PET-OMAD-S (machine-learned potential) gives GeSi₃ (space group #10) (-0.5% uniaxial strain along [100]) a ΔE vs. the undeformed cell of 0.274 meV per atom and a tension-positive uniaxial stress of -0.844 GPa.
PBE gives SiGe (space group #156) (-1.5% uniaxial strain along [1-100]) a lowest optical phonon frequency at Γ (imaginary shown as negative) of 61.10 1/cm.
PET-OMat-S (machine-learned potential) predicts that Sr₂Fe₂OS₂F₂ (space group #139) (+2% uniaxial strain along [100]) has an average volume per atom of 17.2 Å^3/atom. Experimentally, unstrained Sr2Fe2OS2F2 (I4/mmm) has a volume of 16.32 Å³/atom (293 K, diffraction).
PET-OMat-S (machine-learned potential) predicts that CoRu2O4 (space group Fd-3m) has a bulk modulus of 169 GPa.
PBE+U gives the lithium manganese silver oxide Li₃Mn₃AgO₆ (space group #1) a net magnetic moment μ of 0.00 μB per atom.
PBEsol gives the iridium platinum nickel silicide Ir₂PtNiSi₄ (space group #6) (+2.4% biaxial strain in the (100) plane, other dimensions held) a DOS near EF (about ±0.2 eV) of 0.177 states/eV per atom, a ΔE vs. the undeformed cell of 21.68 meV per atom and a mean biaxial stress (tension positive) of 9.890 GPa.
PBE gives HfTi₃ intermetallic (space group #123) (+6.75% shear strain between [110] and [001]) (remark: without LO-TO splitting) a highest-frequency Γ mode without LO–TO splitting of 224 1/cm.
PBE predicts that CuH2 (space group P42/mnm) has a ρ_calc of 4.163 g/cm³, a nearest-neighbor distance averaged over all atoms of 1.645 Å, a length of lattice vector a of 4.666 Å, a c of 2.402 Å and a ⟨d⟩ from the H site to its 2 NNs of 1.645 Å.
PET-OMat-S (machine-learned potential) gives TaNb₃As₂Sb₂ (space group #25) an isotropic shear modulus μ (Hill approximation) of 70.23 GPa, a Young's modulus (Voigt–Reuss–Hill average) of 181.1 GPa, a Hill-averaged Poisson ratio of 0.289, an isotropic aggregate VP of 5.136 km/s, a transverse wave speed cT in a polycrystalline solid of 2.797 km/s and a Debye temperature ΘD from the average sound velocity of 343.8 K.
LDA gives CuAlSn2O6 (space group Pmm2) a largest single-site spin moment (m_max) of 0.034 μB.
PBE+D4 predicts that the zinc thallium gallium oxide ZnTlGaO₄ (space group #160) has a theoretical bandgap energy of 0.45 eV.
HSE06@PBE gives the magnesium mercury tungsten oxide MgHgW₂O₈ (space group #3) a theoretical direct band gap of 4.236 eV.
Stillinger-Weber (force field) gives the cadmium mercury telluride CdHgTe₂ (space group #156) an average volume per atom of 33.8 Å^3/atom.
PBE gives GeSc₂Se₂Te₂ (space group #44) a largest Te–ligand distance in the first coordination shell of 3.201 Å.
PET-OMat-S (machine-learned potential) predicts that the iron palladium boride FePdB₂ (space group #38) has an average volume per atom of 9.3 Å^3/atom.
GFN1-xTB (tight binding) gives a sheet of TiMo3S6Se2 a theoretical bandgap energy of 0.00 eV.
rev-vdW-DF2 predicts that AlB₃N₃Sb (space group #44) has a ρ_calc of 3.609 g/cm³, a nearest-neighbor distance averaged over all atoms of 1.595 Å, a length of lattice vector a of 5.938 Å, a b of 6.601 Å, a c of 5.241 Å and a ⟨d⟩ from the Sb site to its 3 NNs of 2.109 Å.
PBE gives the lithium niobium oxide Li₄NbO₄ (space group #87) (+1.5% uniaxial strain along [100]) a DOS near EF (about ±0.2 eV) of 0.031 states/eV per atom, a ΔE vs. the undeformed cell of 0.565 meV per atom and a tension-positive uniaxial stress of 1.180 GPa.
PBEsol predicts that the barium niobium titanium oxide Ba₂NbTiO₆ (space group #123) (remark: without LO-TO splitting) has a highest-frequency Γ mode without LO–TO splitting of 593 1/cm.
PBEsol gives the hafnium vanadium selenide HfVSe₄ (space group #10) (+0.75% biaxial strain in the (100) plane) a net magnetic moment μ of 0.19 μB per atom.
r2SCAN gives ZnSbAsO (space group #129) (at 12 GPa) an average volume per atom of 15.2 Å^3/atom.
mBJ predicts that Ge5Si (space group Imm2) (+1.5% biaxial strain in the (001) plane, other dimensions held) has a theoretical bandgap energy of 0.86 eV.
PBE gives CrFeAl2Ge2 (space group P-4m2) (+1% biaxial strain in the (100) plane) a DOS near EF (about ±0.2 eV) of 0.430 states/eV per atom, a spin polarization ratio near the Fermi energy of -31.77 % and a largest single-site spin moment (m_max) of 1.730 μB.
PBEsol gives the strontium hafnium titanium oxide Sr₂HfTiO₆ (space group #123) a bulk modulus of 180 GPa.